First-principles data

| formula | space group | functional | remark | maximum zone-center phonon frequency (no LO-TO splitting) [cm⁻¹] | experimental value |
|---|---|---|---|---|---|
| rock-salt LiCl | - | PET-MAD, harmonic, on a structure that the potential relaxed and DFT didn't | without LO-TO splitting | 192 | LiCl (Fm-3m): highest zone-centre phonon 201 cm⁻¹ (film, far-infrared transmission) |
| cubic AlAs | - | BLYP | without LO-TO splitting | 333 | highest zone-centre phonon 363 cm⁻¹ (zinc blende, Raman) |
| zinc-blende GaN | - | r2SCAN+rVV10 | without LO-TO splitting | 552 | highest zone-centre phonon 552 cm⁻¹ |
| rock-salt CaS | Fm-3m | MS2 | without LO-TO splitting | 230 | highest zone-centre phonon 229 cm⁻¹ (single crystal, infrared reflection) |
| NaCl-type KI | - | BLYP | without LO-TO splitting | 78 | KI (Fm-3m): highest zone-centre phonon 101 cm⁻¹ (film, far-infrared transmission) |
| delafossite CuInO$_2$ | - | vdW-DF2 | without LO-TO splitting | 592 | highest zone-centre phonon 678 cm⁻¹ (3-layer polytype, powder, Raman) |
| monoclinic Ga$_2$S$_3$ | #9 | DFT-HSE06 | without LO-TO splitting | 410 | highest zone-centre phonon 411 cm⁻¹ (powder, infrared spectroscopy) |
| Sn$_4$As$_3$ | #166 | PBE0 | without LO-TO splitting | 180 | Sn4As3 (R3m): highest zone-centre phonon 178 cm⁻¹ (single crystal, polarized Raman) |